compound & space group & experiment & functional & mean atomic volume [A^3/atom] \\
\hline
Na2LiIrO4 & P2/m & - & r2SCAN & 10.6 \\
CaGeWO6 & P-31c & - & r2SCAN & 12.3 \\
BaSrF4 & I41/amd & - & r2SCAN & 17.9 \\
Y2Ti2O5S2 & I4/mmm & - & r2SCAN & 14.8 \\
PbIF & P4/nmm & volume 26.33 Å³/atom (293 K, diffraction) & r2SCAN+rVV10 & 26.3 \\
HgInPSe & R3m & - & r2SCAN+rVV10 & 27.0 \\
ordered Mg0.5Cd0.5SnAs2 & I-4 & - & r2SCAN+rVV10 & 27.6 \\
BaOsF6 & R-3 & - & r2SCAN & 14.3 \\